Calculated properties

tetragonal Ga2Pt2Y (P4/nmm, #129) by r²SCAN → ΔHf -1.06 eV per atom
triclinic Pb3Sn3SeSTe4 (P1, #1), 2 + 2 superlattice by HSE06 → ΔHf -0.40 eV per atom
cubic ordered RuSi0.5Ge0.5 (Fm-3m, #225), 1 + 1 superlattice by rSCAN (remark: doubtful: it includes the strain energy of another functional's geometry) → ΔHf -0.40 eV per atom
orthorhombic Ru2V5Ta5 (Pmmm, #47), 1 + 1 superlattice by PBEsol → volume 15.0 A^3/atom
trigonal Mo2C (P-3m1, #164) by HSE06 → second-order elastic constant C33 536.0 GPa, second-order elastic constant C44 157.6 GPa, ν_VRH 0.262, longitudinal sound velocity vl (polycrystalline) 7.623 km/s, shear sound speed (polycrystalline) 4.332 km/s, ΘD (elastic) 622.1 K; vs experiment: Mo2C (Pbcn): Poisson's ratio 0.264 (ultrasonic pulse-echo), longitudinal speed of sound 6.906 km/s (polycrystal, ultrasonic pulse-echo), transverse speed of sound 3.905 km/s (polycrystal, ultrasonic pulse-echo), Debye temperature 559 K (polycrystal, from elastic constants, ultrasonic pulse-echo)
AlGaN2 (R3m), 1 + 1 superlattice by r²SCAN → volume 10.9 A^3/atom
tetragonal CuLiRu2Sc4 (P4/mmm, #123), 1 + 1 superlattice by HSE06 → average DOS within approximately ±0.4 eV of the Fermi level 0.497 states/eV per atom
orthorhombic RhIrSrB2 (F222, #22), 1 + 1 superlattice by r²SCAN → ΔHf -0.70 eV per atom